DFT results

RbSrAu2Sb2 in P-3m1 by r2SCAN+rVV10 → V/N 30.9 Å^3/atom
Li3VO4 in Pmn21 by r2SCAN+rVV10 → V/N 10.3 Å^3/atom; vs measured: volume 10.65 Å³/atom (diffraction)